Computed values

Calculations on CsGaS2-mC16 (space group C2/c) with r2SCAN+SOC yield an average volume per atom of 31.6 A^3/atom. Experimentally, CsGaS2 (C2/c) has a volume of 30.83 Å³/atom (diffraction). With revTPSS, we obtain for Hf2Zr2CN3 (space group No. 99) an average volume per atom of 12.0 A^3/atom.